DFT results

r²SCAN run on titanium diselenide (P4_2/mnm, #136) finished: calculated bandgap energy = 0.00 eV; vs measured: TiSe2 (1T, normal state (1x1x1), P-3m1): band gap 0.08 eV (300 K, ARPES)